Simulation summary

1. Cs2RbKCl4 [P2/m]: optPBE-vdW m_e* 0.43 m0
2. CsCl2 [I4/mmm], ε_[100] = -0.5%, uniaxial: r2SCANh calculated E_g (direct) 3.292 eV
3. Mo2Au [Fmmm]: rSCAN calculated energy gap 0.00 eV
4. Au3Zn2Al [Cmmm], under 2.5 GPa: r2SCAN cell volume per atom 15.5 Å3/atom
5. B2 VRu [Pm-3m], (110) biaxial strain, ε_∥ = +3%, ε_⊥ = 0: r2SCAN electronic DOS in a window of about ±0.2 eV centered on the Fermi energy 1.723 states/eV per atom, mean Fermi velocity ⟨v_F⟩ 2.836 10⁵ m/s, energy difference ΔE with respect to the unstrained lattice 41.79 meV atom⁻¹, direction-averaged in-plane stress σ_ip (positive for tension) 15.38 GPa
6. Zr5Li [P4/mmm]: PBEsol (remark: without LO-TO splitting) highest optical phonon frequency at Γ 365 cm^-1
7. Sr2Ca2Mg2P2BiSb [Cm]: rMS-RPBEl cell volume per atom 30.1 Å3/atom
8. CuAsSe [P-3m1]: LDA cell volume per atom 20.8 Å3/atom [experiment: CuAsSe (Pbcn): volume 21.29 Å³/atom (diffraction)]
9. Ti2Te [P63/mmc], at the lattice parameters of Pt2Te: r2SCAN electronic DOS in a window of about ±0.2 eV centered on the Fermi energy 0.798 states/eV per atom, spin polarisation near the Fermi level -48.98 %, maximum spin magnetic moment on a single atom 0.871 Bohr magnetons
10. NaCuS [P63/mmc]: vdW-DF2 softest optical mode frequency at q = 0 (negative if unstable) 45.29 cm^-1
11. beta′-MoO3 [P21/c], +2% biaxial strain in the (001) plane: r2SCAN cell volume per atom 13.9 Å3/atom [experiment: unstrained MoO3 (P21/c): volume 13.34 Å³/atom (diffraction)]
12. TaNb2AsBi2 [Imm2]: PET-OMAD-S (machine-learned potential) cell volume per atom 20.7 Å3/atom
13. ZrTiSi2 [Amm2]: r2SCAN+rVV10 enthalpy of formation -0.87 eV per atom
14. Ti2PtAl3 [Cmmm]: HISS softest optical mode frequency at q = 0 (negative if unstable) 123.9 cm^-1
15. W2RuAl [Cmmm]: r2SCAN electronic DOS in a window of about ±0.2 eV centered on the Fermi energy 0.770 states/eV per atom, unscreened plasma energy averaged over polarisation directions 6.125 eV, (ρλ)_avg over directions 7.432 10⁻¹⁶ Ω m²
16. LiHSe [Cc]: HSE06 calculated energy gap 3.84 eV
17. Ca4SeSF4 [Cmmm]: HSE06 mass density 3.361 g/cc, nearest-neighbor distance averaged over all atoms 2.477 Å, unit-cell parameter a 5.308 Å, lattice parameter b 12.18 Å, c-axis lattice parameter 5.309 Å, average distance d_avg from Se to the 20 nearest atoms 3.442 Å
18. BeZnPb2As4 [I-42m]: PBEsol enthalpy of formation 0.02 eV per atom
19. RuCoPbO6 [P312], under 8 GPa: PET-OMat-S (machine-learned potential) cell volume per atom 11.2 Å3/atom
20. LaLiSTe [R-3m]: PET-OMat-S (machine-learned potential) K_0 40 GPa
21. SrMg2Sb2 [I4/mmm], on the lattice of SrMg2Bi2: r2SCAN strong-absorption edge at α = 10 × 10⁴ cm⁻¹ 2.027 eV, power reflection coefficient at 589 nm 42.42 %, optical constant n at 589 nm 4.627, imaginary part of the refractive index at 589 nm 0.692, optical constant n at 193 nm 0.748, imaginary part of the refractive index at 193 nm 2.038
22. ZnMoN2 [P63/mmc], +1% biaxial strain in the (0001) plane, other dimensions held: PBEsol energy difference ΔE with respect to the unstrained lattice 3.607 meV atom⁻¹, direction-averaged in-plane stress σ_ip (positive for tension) 7.009 GPa
23. Ta2NbPt3Al6 [Cmmm]: PBEsol electronic DOS in a window of about ±0.4 eV centered on the Fermi energy 0.443 states/eV per atom, highest zone-center phonon frequency of the computed cell 342.0 cm^-1
24. Y2ScInN4 [Pmmm]: LDA calculated E_g (direct) 0.516 eV